Calculated properties

Compound, Space group, System, Functional, Remark, Result, lab value
CdZnW2O8, P2, under biaxial strain of -3% in the (010) plane, GGA-PBEsol, -, a 4.693 Å; b 6.073 Å; unit-cell parameter c 4.854 Å; mass per unit volume 8.085 g cm⁻³; nearest-neighbor distance averaged over all atoms 1.881 Å; distance from zinc to the closest atom in its first coordination shell 2.011 Å, -
fcc Mg, -, -, GGA-PBE, -, C44 22.93 GPa; Poisson's ratio (Voigt–Reuss–Hill average) 0.321; polycrystalline longitudinal sound velocity 5.601 km s⁻¹; v_t (polycrystal) 2.874 km s⁻¹; Debye temperature Θ_D from the average sound velocity 336.4 K, "Mg (P63/mmc): Poisson's ratio 0.29 (polycrystal, 295 K), longitudinal speed of sound 5823 m/s (293 K), transverse speed of sound 3.05 km/s (drawn, annealed); Mg (phase not stated): Debye temperature 400 K (limit as T approaches 0 K)"
VSe2, -, 2D sheet, GGA-PBE, -, DOS near E_F (about ±0.2 eV) 0.470 states/eV per atom; spin polarization near E_F -8.75 %; in-plane ⟨Y_2D⟩ 63.98 N/m, -
TaVO4, P-421m, -, PET-OMat-S (machine-learned potential), -, compression modulus 209 GPa, -
NbSiC2, P63mc, -, r²SCAN, -, N(E_F) 0.380 states/eV per atom, -
Mg2PI, R3m, -, PBE+D3(BJ), doubtful, directionally averaged hole effective mass (harmonic mean) 0.446 m₀, -
ScGaN2, R-3m, -, GGA-PBE, without LO-TO splitting, ω_max(Γ) 619 1/cm, -
Ta3Zr2NbN3, Cm, "+1.5% (001) biaxial strain, out-of-plane dimension fixed", r²SCAN, -, DOS near E_F (about ±0.2 eV) 0.322 states/eV per atom; strain energy 10.93 meV/atom; average of the two in-plane principal stresses (tension taken as positive) 8.094 GPa, -
ScAlSb2, P3m1, at 4 GPa, PET-OMAD-S (machine-learned potential), -, volume per atom 29.4 Å3/atom, -
ZnS, P3m1, -, GGA-PBE, -, volume per atom 20.2 Å3/atom, "ZnS (16-layer polytype, P63mc): volume 19.78 Å³/atom (diffraction)"
TaReS2Te2, P-6m2, -, rev-vdW-DF2, -, DOS near E_F (about ±0.2 eV) 0.712 states/eV per atom, -
Ta3NbCN3, Cm, at 6 GPa, PET-OMAD-S (machine-learned potential), -, volume per atom 12.8 Å3/atom, -
Hf2TaTiO8, Pmm2, -, WC, -, largest single-site spin moment (m_max) 0.796 μB, -
ScCN, C2/m, -, HSEsol, -, calculated bandgap 1.59 eV, -
Hf2SiGe, Pmmm, at the lattice parameters of Ti2SiGe, LAK, -, DOS near E_F (about ±0.2 eV) 0.320 states/eV per atom, -
YIn2BN4, Cm, at 6 GPa, MACE-MPA-0 (machine-learned potential), -, volume per atom 12.1 Å3/atom, -